Simulation summary

Al4N3P (#156), at 6 GPa | DFT (r2SCAN) (remark: without LO-TO splitting) | ω_max(Γ): 806 cm⁻¹
hexagonal calcium hydride, started as Cmcm | SCAN+rVV10 | mean atomic volume: 11.0 Å³/atom [lab value: CaH2 (Pnma): volume = 12.23 Å³/atom (293 K, diffraction)]
Zn8S6TeSe (Pm) | MACE-MPA-0 (machine-learned potential) | E_form: -0.74 eV atom⁻¹
Ga2N5Sc2Y (#139) | SevenNet-0 (machine-learned potential) | E_form: -1.10 eV atom⁻¹
Al5CoY (#123) | PBEsol+DMFT | highest long-lived on-site d-electron moment in the paramagnetic (PM) phase: 0.042 Bohr magnetons | largest instantaneous d-shell magnetic moment: 1.324 Bohr magnetons | quasiparticle mass enhancement: 1.086
AlN (aluminum nitride) (#160) | DFT-PBEsol | E_form: -1.46 eV atom⁻¹ [lab value: AlN (hexagonal, P63mc): formation enthalpy = -318 kJ/mol (298.15 K)]
GaTaV (#74), -1% biaxial strain in the (100) plane | hybrid DFT (HSE06) | density of electronic states g(E) within roughly 0.2 eV on either side of the Fermi level: 0.480 states/eV per atom | E_strained − E_unstrained: 3.664 meV per atom | ⟨σ∥⟩ (tension positive): -4.034 GPa
beta-Sn (I41/amd), +0.5% uniaxial strain along [001] | hybrid DFT (HSE06) | mean atomic volume: 27.4 Å³/atom [lab value: unstrained Sn (I41/amd): volume = 27.05 Å³/atom (diffraction)]
O4Rb4Ru (#12), +2.25% shear strain between [100] and [010] | hybrid DFT (HSE06) | largest local spin magnetic moment μ_spin: 1.143 Bohr magnetons | E_strained − E_unstrained: 0.229 meV per atom | shear stress: 0.150 GPa
GaO3Pb (#162), on the lattice of AlPbO3 | DFT (r2SCAN) | calculated direct band gap: 0.812 eV
HfFePt2 (P4/mmm) | r²SCAN+rVV10 | net spin moment: 0.53 μB per atom
CuHgLiS4Sn (#82) | hybrid DFT (HSE06) | calculated direct band gap: 1.478 eV | directionally averaged hole effective mass (harmonic mean): 0.514 m_e
HfPd2TiW2 (#44), +2.25% uniaxial strain along [010], other dimensions held | mBEEF | density of electronic states g(E) within roughly 0.2 eV on either side of the Fermi level: 1.013 states/eV per atom | E_strained − E_unstrained: 8.746 meV per atom | longitudinal stress in uniaxial tension (+) or compression (−): 7.015 GPa
C5GeSi5Sn (#156), at 20 GPa | GFN1-xTB (tight binding) | frequency of the lowest Γ-point optical mode (negative values denote imaginary frequencies): 59.92 cm⁻¹
AgAuCl4 (silver tetrachloroaurate) (#15), +2% biaxial strain in the (001) plane, other dimensions held | r²SCAN+D3(BJ) | mean nearest-neighbour (NN) spacing: 2.376 Å | d_min(Au–first shell): 2.308 Å | longest Au–neighbour distance in the first coordination sphere: 2.311 Å
CuCrSe2 (copper chromium diselenide) (#160), at 5 GPa | DFT-PBEsol | net spin moment: 0.75 μB per atom
IrKS2 (#164) | PET-OMat-S (machine-learned potential) | Voigt–Reuss–Hill shear modulus: 39.85 GPa | VRH Young's modulus: 100.2 GPa | second-order elastic constant C11: 153.4 GPa | second-order elastic constant C12: 41.76 GPa | second-order elastic constant C13: 35.84 GPa | second-order elastic constant C33: 100.9 GPa
D03-ordered triiron aluminide, +1% biaxial strain in the (001) plane | hybrid DFT (HSE06) (remark: doubtful: the run may have ended in a false, metastable or unconverged electronic or spin state; without LO-TO splitting) | ω_max(Γ): 344 cm⁻¹
ScHfN (P3m1) | optB88-vdW | density of electronic states g(E) within roughly 0.2 eV on either side of the Fermi level: 0.746 states/eV per atom | Fermi velocity averaged over the Fermi surface: 2.641 10⁵ m/s | isotropically averaged Drude plasma energy: 3.175 eV | basal-plane Drude plasma energy ħω_p: 3.463 eV | c-axis Drude plasma frequency: 2.504 eV | product of resistivity and electron mean free path, averaged over directions: 15.66 10⁻¹⁶ Ω m²
HgGa4P4Se (R3m), +1.5% biaxial strain in the (0001) plane | hybrid DFT (HSE06) (remark: without LO-TO splitting) | ω_max(Γ): 377 cm⁻¹
TiSi3C4 (P3m1) | DFT (r2SCAN) (remark: without LO-TO splitting) | ω_max(Γ): 875 cm⁻¹
ordered SrSe0.5Te0.5 (#166) | DFT (LDA) | mean atomic volume: 31.6 Å³/atom
Cu4SnAs10 (R3m) | DFT-PBEsol (remark: without LO-TO splitting) | ω_max(Γ): 276 cm⁻¹
ClF6Rb (#166) | DFT-PBEsol | bulk modulus K: 14 GPa
OF2 (oxygen difluoride) (#141) | HSE06+D3 (remark: doubtful: two programs disagree under rVV10) | calculated direct band gap: 6.055 eV
AlAsGa2InP3 (#6) | hybrid DFT (HSE06) | calculated direct band gap: 1.906 eV
SiC (silicon carbide) (#44), -0.8% biaxial strain in the (100) plane | DFT-PBEsol | mean atomic volume: 10.7 Å³/atom [lab value: unstrained SiC (R3m): volume = 10.33 Å³/atom (diffraction)]
AuPd2Sc3 (#123) | SG4 | bulk modulus K: 120 GPa
Hf2PdSi2 (#71) | WC | density of electronic states g(E) within roughly 0.2 eV on either side of the Fermi level: 0.544 states/eV per atom
L10 FeNi, +0.5% biaxial strain in the (110) plane | LAK | net spin moment: 1.82 μB per atom [lab value: unstrained FeNi (alloy, Fm-3m): saturation moment per atom = 1.64 μB (magnetic induction)]
Ni5Sn (#65) | DFT (r2SCAN) | net spin moment: 0.35 μB per atom
O5SeTi6 (#189), -1% biaxial strain in the (10-10) plane | hybrid DFT (HSE06) | calculated energy gap: 0.00 eV